First-principles data

| crystal | symmetry | system | expt. | theory | remark | result |
|---|---|---|---|---|---|---|
| LaBiAl2O6 | R3 | neutral La-on-Al antisite (site 2 of 2), 40-atom cell | - | r2SCAN+D3(BJ)-ATM | - | calculated widest gap near the Fermi level 3.327 eV; calculated gap between filled and empty levels 3.327 eV |
| TiVW4N6 | No. 6 | neutral carbon interstitial (C_i), periodic cell with 24 atoms | - | TASK | - | density of states within about 0.4 eV of the Fermi level 0.344 states/eV per atom |
| TiPtSTe3 | No. 156 | neutral platinum-on-titanium antisite (Pt_Ti), periodic cell with 24 atoms | - | r2SCAN+D3(BJ) | - | density of states within about 0.4 eV of the Fermi level 0.396 states/eV per atom; spin polarisation near the Fermi level 16.80 %; largest spin moment on one atom 0.167 μB |
| AuSnSb2 | No. 65 | - | - | DFT (r2SCAN) | - | lattice constant a 5.953 Å; lattice constant b 8.296 Å; lattice constant c 4.179 Å; density 8.999 g/cm³; mean distance to the nearest neighbour 2.842 Å; shortest distance between two atoms 2.798 Å |
| BiNbO4 (bismuth orthoniobate) | No. 2 | zinc replacing bismuth (Zn_Bi) (6-fold site), sublattice concentration 1/4 | undoped BiNbO4 (P-1): band gap = 3.36 eV (powder, diffuse reflectance) | hybrid DFT (HSE06) | - | calculated widest gap near the Fermi level 2.674 eV; calculated gap between filled and empty levels 0.804 eV; net spin moment of the cell 1 μB; largest spin moment on one atom 0.260 μB |
| TiIn | - | (001) film, about 10 Å thick ({10-10} on the underlying hexagonal axes), with Au for the outermost In | - | DFT (PBEsol) | - | magnetic moment 0.37 μB/atom |
| Rb3NaRu2O8 | P-3m1 | - | - | DFT-LDA | - | largest spin moment on one atom 0.726 μB |
| ZrBi | No. 198 | neutral carbon interstitial (C_i), supercell of 32 atoms, under zirconium-rich conditions | - | DFT (r2SCAN) | - | formation energy 1.25 eV |
| Tl2MnCl2Br4 | I4/mmm | neutral Cl-on-Mn antisite, 36-atom cell, from the pure elements | - | SevenNet-l3i5 (machine-learned potential) | doubtful: the cell's symmetry or starting geometry may have kept it from a lower structure | formation energy 5.49 eV |
| Sc4Al4SO11 | No. 1 | widely separated impurity pair | - | r2SCAN+D3(BJ) | doubtful: the cell isn't fully relaxed | calculated widest gap near the Fermi level 4.321 eV; calculated gap between filled and empty levels 4.321 eV |
| Mg2Zn2Al | P4/mbm | - | - | N12 | - | volume 17.8 Å³/atom |
| Mg3La4Y(1 1 0) surface | No. 123 | 5.4 Å slab | - | DFT (r2SCAN) | doubtful | density of states within about 0.2 eV of the Fermi level 1.234 states/eV per atom |